compound; symmetry; system; method; atomic volume [Å3/atom]; expt.
rocksalt magnesium sulfide; -; -; CHGNet 0.3.0 (machine-learned potential); 17.9; volume 17.61 Å³/atom (diffraction)
Ru3PtIrSi5; P4mm; -; DFT-PBE; 13.3; -
titanium dioxide (TiO2); P3_121; -; rigid-ion Morse (force field); 19.2; TiO2 (P42/mnm): volume 10.38 Å³/atom (diffraction)
Ge2SnMgO4; P4mm; at 3 GPa; rVV10; 14.8; -
WMoGeSi3; Amm2; -; DFT (r2SCAN); 13.8; -
Ga3PAs2; I-4m2; -; DFT-PBEsol; 21.8; -
Ca4Fe2O7; Cmce; -; PBE+U; 13.0; -
KSnAs; P6_3mc; -; DFT-PBEsol; 31.0; volume 31.13 Å³/atom (diffraction)